RuIrCuAl (space group P4mm)
functional: r2SCAN meta-GGA
mean atomic volume: 13 A^3/atom

gallium arsenide GaAs
functional: DFT (PBEsol)
VRH Poisson's ratio: 0.245
HV (empirical estimate): 6.487 GPa
polycrystalline longitudinal elastic wave velocity vl: 4.903 km/s
polycrystalline transverse sound velocity: 2.850 km/s
θD^el: 332.5 K
measured: Poisson's ratio 0.244 (isotropic average of measured elastic constants), Knoop hardness 7.5 GPa, longitudinal speed of sound 5.24 km/s, transverse speed of sound 3.35 km/s (single crystal, 300 K, piezoelectrically active shear mode), Debye temperature 344 K (zincblende, 300 K)

ZrIr3 (space group Pm-3m), on the lattice of TiIr3
functional: DFT (PBEsol)
average DOS within approximately ±0.2 eV of the Fermi level: 0.598 states/eV per atom
Fermi-surface average of vF: 5.833 10⁵ m/s
Hill shear modulus: 215.2 GPa
VRH Young's modulus: 552.8 GPa
elastic constant C11: 609.2 GPa
elastic constant C12: 335.8 GPa

intermetallic Rb2Na (space group P-3m1)
functional: DFT-LDA
average DOS within approximately ±0.4 eV of the Fermi level: 0.707 states/eV per atom

RuO2 (space group P42/mnm), +1% uniaxial strain along [001], other dimensions held
functional: r2SCAN meta-GGA
c-axis resistivity scaling figure of merit (ρ0λ): 16.38 10⁻¹⁶ Ω m²
strain-induced change in total energy: 1.845 meV atom⁻¹
uniaxial stress σ (positive in tension): 5.702 GPa

ordered Si0.5Sn0.5 (space group Imm2)
functional: PET-OMAD-S (machine-learned potential)
bulk elastic modulus: 53 GPa

ordered Cs0.5Li0.5F (space group P4/mmm)
functional: optB88-vdW
mean atomic volume: 22 A^3/atom
measured: Cs0.5Li0.5F (C2/c): volume 17.88 Å³/atom (diffraction)

cubic Li3Sb, uniaxial strain ∥ [110]: +1.6%
functional: GLLB-SC
electron band mass: 0.37 m0

ordered Cd0.5Zn0.5Se (space group P-4m2), under 2 GPa pressure
functional: PBEsol+D3
mean atomic volume: 24 A^3/atom

rock-salt NaBr, under 2 GPa pressure
functional: DFT (PBE)
electron band mass: 0.31 m0

ordered IrGe0.5Si0.5 (space group Fm-3m)
functional: DFT (PBEsol)
ρ_calc: 14.61 g/cm³
mean distance to the closest neighbouring atom: 2.616 Å
unit-cell parameter a: 6.042 Å
mean bond length between the Ir site and its 8 nearest neighbours: 2.616 Å

RbO3Br (space group R3m), -1% biaxial strain in the (0001) plane
functional: BLYP
remark: doubtful: it relaxed to a cell whose proportions differ from the given one's by over 8%
mean atomic volume: 21 A^3/atom

lithium iodide LiI (space group Fm-3m), biaxial ε∥ = -0.75%, (001) plane
functional: DFT (PBE)
remark: doubtful: the result may owe much to the strain of another method's geometry
electron band mass: 0.56 m0

rutile GeO2, under 3 GPa pressure
functional: DFT (PBEsol)
elastic constant C13: 178.2 GPa
elastic constant C33: 551.4 GPa
elastic constant C44: 145.9 GPa
VRH Poisson's ratio: 0.270
polycrystalline longitudinal elastic wave velocity vl: 8.249 km/s
polycrystalline transverse sound velocity: 4.628 km/s
measured: GeO2 (P42/mnm) at ambient pressure: C13 187.4 GPa (single crystal, ultrasonics); GeO2 (rutile structure, P42/mnm) at ambient pressure: C33 599.4 GPa (298 K), C44 161.5 GPa (298 K); GeO2 (rutile, P42/mnm) at ambient pressure: longitudinal speed of sound 8.56 km/s (298 K), transverse speed of sound 4.9 km/s (298 K); GeO2 (tetragonal, P42/mnm) at ambient pressure: Poisson's ratio 0.26

NaCl-type MgSe
functional: r2SCAN meta-GGA
VRH Poisson's ratio: 0.216
polycrystalline longitudinal elastic wave velocity vl: 5.555 km/s
polycrystalline transverse sound velocity: 3.342 km/s
θD^el: 402.8 K

alpha-GeTe (space group R3m)
functional: DFT (PBEsol)
mean atomic volume: 26 A^3/atom
measured: GeTe (Fm-3m): volume 26.81 Å³/atom (diffraction)

ordered Na0.75Li0.25Cl (space group Pm-3m)
functional: PBE+D4
mean atomic volume: 21 A^3/atom

intermetallic CsAu (space group Pm-3m), under 4.5 GPa pressure
functional: PBE0
calculated energy gap: 1.5 eV
measured: CsAu (Pm-3m) at ambient pressure: optical gap 2.6 eV (optical absorption)

AlB2-type ZrB2, under 2.5 GPa pressure
functional: RPBE
average DOS within approximately ±0.2 eV of the Fermi level: 0.100 states/eV per atom
orientationally averaged unscreened plasma frequency: 4.408 eV
in-plane Drude plasma frequency: 4.462 eV
Drude plasma frequency for light polarized along c: 4.299 eV
bulk resistivity × MFP, directional mean: 22.85 10⁻¹⁶ Ω m²
basal-plane ρλ: 22.37 10⁻¹⁶ Ω m²

MgGeO3 ilmenite
functional: DFT (PBEsol)
elastic constant C33: 291.7 GPa
elastic constant C44: 85.62 GPa
VRH Poisson's ratio: 0.264
polycrystalline longitudinal elastic wave velocity vl: 7.947 km/s
polycrystalline transverse sound velocity: 4.502 km/s
θD^el: 697.0 K
measured: longitudinal speed of sound 7.97 km/s (ilmenite structure, polycrystal), transverse speed of sound 4.21 km/s (ilmenite structure, polycrystal)

gallium nitride GaN, biaxial ε∥ = -1.5%, (0001) plane
functional: PBEsol+D3
strain-induced change in total energy: 7.805 meV atom⁻¹
average in-plane stress (tensile positive): -6.846 GPa

tetragonal CaC2, under 15 GPa pressure
functional: GW (G0W0 from PBE)
calculated energy gap: 2.2 eV

fluorite-type PtGa2 (space group Fm-3m)
functional: DFT (PBE)
ΔEf: -0.6 eV/atom

CaAl2Si2-type BaMg2As2 (space group P-3m1)
functional: DFT (PBEsol)
electron band mass: 0.36 m0

Al2PSb (space group P-4m2), +2.4% uniaxial strain along [110], other dimensions held
functional: PBE0
calculated energy gap: 1.9 eV

rock-salt TaC (space group Fm-3m), biaxial ε∥ = +0.8%, (001) plane
functional: PET-OMAD-S (machine-learned potential)
remark: without LO-TO splitting
highest Γ-point phonon frequency: 575 cm^-1

ordered ZnS0.5Te0.5 (space group P-4m2)
functional: rev-vdW-DF2
harmonic mean of the directional hole effective masses: 0.220 m0

titanium tin sulfide TiSnS4 (space group I-4)
functional: AM05
ΔEf: -0.7 eV/atom

2H-SiC (space group P63mc), uniaxially strained by +2.4% along [0001], zero transverse strain
functional: r2SCAN meta-GGA
calculated Eg^dir: 4.630 eV
measured: unstrained SiC (cubic, F-43m): smallest direct gap 6.0 eV (300 K)

hafnium tantalum nitride HfTaN2 (space group P-3m1)
functional: DFT (PBEsol)
average DOS within approximately ±0.2 eV of the Fermi level: 0.405 states/eV per atom
Fermi-surface average of vF: 4.968 10⁵ m/s
orientationally averaged unscreened plasma frequency: 5.441 eV
in-plane Drude plasma frequency: 6.003 eV
Drude plasma frequency for light polarized along c: 4.092 eV
bulk resistivity × MFP, directional mean: 9.847 10⁻¹⁶ Ω m²

pyrite-type MgSe2 (space group Pa-3)
functional: HSE06@PBE
calculated Eg^dir: 2.743 eV

fluorite-type TiH2, biaxial ε∥ = -1%, (001) plane
functional: r2SCAN meta-GGA
mean atomic volume: 7 A^3/atom
measured: unstrained TiH2 (Fm-3m): volume 7.42 Å³/atom (diffraction)